Computed values

Al<sub>3</sub>InP<sub>2</sub>AsSb (space group P1) by r2SCAN => volume 24.3 Å³/atom
Sc2SnS4 (space group C2/m) by r2SCAN => volume 23.5 Å³/atom
AuHg<sub>2</sub>GaS<sub>4</sub> (space group I-42m) by r²SCAN+D3(BJ)+SOC => volume 23.0 Å³/atom
Ba<sub>2</sub>Pd<sub>3</sub>Ga (space group Pmm2) by MACE-MPA-0 (machine-learned potential) => volume 27.3 Å³/atom
Ta<sub>4</sub>Cr<sub>3</sub> (space group P6/mmm) by r²SCAN+rVV10 => volume 15.2 Å³/atom
HRhS2 (space group Pmn21), +1% biaxial strain in the (010) plane by PET-OMAD-S+D3(BJ) (machine-learned potential) => volume 14.6 Å³/atom
NaMgAsO4 (space group I-4) by WC => volume 15.4 Å³/atom
Zn<sub>4</sub>SeS<sub>2</sub>Te (space group Cm) by Stillinger-Weber (force field) => volume 22.9 Å³/atom
MgIrGa (space group I4mm) by PBEsol => volume 15.0 Å³/atom
Cs<sub>2</sub>H<sub>2</sub>SSe (space group P1) by PBEsol => volume 30.9 Å³/atom
ordered Rb<sub>0.5</sub>K<sub>0.5</sub>O (space group C2/c) by PET-MAD-S 1.6+D3(BJ) (machine-learned potential) => volume 20.0 Å³/atom
Ta<sub>2</sub>MoSi<sub>2</sub> (space group P4/mbm) by PET-OMAD-S (machine-learned potential) => volume 15.0 Å³/atom
Ca<sub>2</sub>MgTe<sub>3</sub> (space group P-3m1) by PET-MAD-S 1.6 (machine-learned potential) => volume 30.4 Å³/atom
PbSi<sub>6</sub>C<sub>2</sub>Ge<sub>5</sub> (space group R3m) by r²SCAN+rVV10 => volume 19.2 Å³/atom
SnGe4Se4Te (space group R3m) by LDA => volume 23.2 Å³/atom
δ′-NbN, uniaxial strain ∥ [1-100]: +0.75% by LDA => volume 10.5 Å³/atom [expt.: unstrained NbN (P63/mmc): volume 10.55 Å³/atom (diffraction)]
ordered Hf<sub>0.5</sub>Ti<sub>0.5</sub>Al (space group P4/mmm) by MS-PBEl => volume 17.5 Å³/atom
Ra<sub>2</sub>AuInO<sub>4</sub> (space group P4/mmm) by PBEsol => volume 18.7 Å³/atom
MgGeS<sub>2</sub> (space group P6<sub>3</sub>mc) by LDA => volume 21.5 Å³/atom
Pd6Ge2Si (space group P-6) by LDA => volume 14.2 Å³/atom
pyrite-type SiN<sub>2</sub>, uniaxial strain ∥ [111]: -1% by GFN1-xTB (tight binding) => volume 7.6 Å³/atom
spinel ZnGa<sub>2</sub>O<sub>4</sub> (space group Fd-3m), uniaxial strain ∥ [111]: -1.5% by PET-OMat-S (machine-learned potential) => volume 10.7 Å³/atom
W (space group Pm-3n), uniaxial strain ∥ [110]: +1% by EAM (force field) => volume 15.3 Å³/atom [expt.: unstrained W (Pm-3n): volume 16.42 Å³/atom (diffraction)]
Hg<sub>3</sub>SeTe<sub>2</sub> (space group Pmm2) by rev-vdW-DF2 => volume 34.8 Å³/atom